Calculated properties

PBE+U run on Bi2MnTe4, atomically thin sheet, +1.6% biaxial strain in its plane finished: largest atomic spin magnetic moment = 4.511 μ_B
DFT (PBE) run on orthorhombic dicobalt silicide in Pnma, no. 62, spins alternating (010) planes finished: average volume per atom = 10.6 Å3/atom [expt.: Co2Si (Pnma): volume = 10.89 Å³/atom (diffraction)]
DFT (PBE) run on orthorhombic Pb3C2Ge in Cmc21, no. 36 finished: average volume per atom = 23.6 Å3/atom
r2SCAN meta-GGA run on tetragonal CuAgTi2 in P4mm, no. 99, +1.5% biaxial strain in the (001) plane finished: density of states at the Fermi level = 0.552 states/eV per atom, average v_F = 3.788 10⁵ m/s, E_strain = 3.313 meV atom⁻¹, mean biaxial stress (tension positive) = 2.259 GPa
GFN1-xTB (tight binding) run on B2NAs in Pm, +3% shear strain between [001] and [010] finished: calculated band gap = 0.00 eV
HSE06 hybrid DFT run on rhombohedral scandium oxide in R-3c, no. 167, on the lattice of In2O3 finished: calculated band gap = 5.66 eV [expt.: unstrained Sc2O3 (Ia-3): band gap = 5.9 eV (single crystal)]
PBE0@PBE run on HfZrS2Se2, sheet, -0.75% biaxial strain in its plane finished: ionization potential = 6.65 eV
DFT-LDA run on tetragonal PbMgS2 in P4/mmm, no. 123 finished: formation energy per atom = -1.02 eV/atom
DFT (PBE) run on cubic Sn3SiC4 in P-43m, no. 215 finished: formation energy per atom = 0.63 eV/atom
PBE+D3(BJ) run on trigonal VAsCl in P3m1, no. 156, +2% biaxial strain in the (0001) plane finished: calculated band gap = 0.00 eV
DFT-LDA run on NaCl-type indium phosphide finished: density of states within about 0.2 eV of the Fermi energy = 0.537 states/eV per atom, average v_F = 7.490 10⁵ m/s, G_VRH = 41.17 GPa, E_Hill = 107.0 GPa, elastic constant C11 = 178.5 GPa, elastic constant C12 = 43.84 GPa [expt.: InP (F-43m): shear modulus = 33 GPa; InP (zincblende, F-43m): Young's modulus = 93.8 GPa (isotropic polycrystal average)]
r2SCAN+D3(BJ) run on Sn7ZnO8 in Pmm2, -1.5% biaxial strain in the (001) plane, other dimensions held finished: mean NN distance = 2.143 Å, smallest first-neighbour distance of oxygen = 1.989 Å, maximum first-shell bond length around oxygen = 2.232 Å